DFT results

crystal & space group & case & functional & remark & result & experiment \\
\hline
Gd2Rh3Al & R-3m & at 7.5 GPa & r2SCAN & - & theoretical energy band gap 0.00 eV & - \\
rock-salt ZnO & Fm-3m & -1.5% uniaxial strain along [111] & PBEsol+D3(BJ) & - & atomic volume 9.5 Å³/atom & unstrained ZnO (P63mc): volume = 11.80 Å³/atom (diffraction) \\
C10H6I2N2O4 & P-1 & - & mBEEF & doubtful: it includes the strain energy of another functional's geometry & ΔH_f -0.28 eV/atom & - \\
Al3NiRh & P3m1 & - & MS0 & - & average DOS within approximately ±0.2 eV of the Fermi level 0.393 states/eV per atom & - \\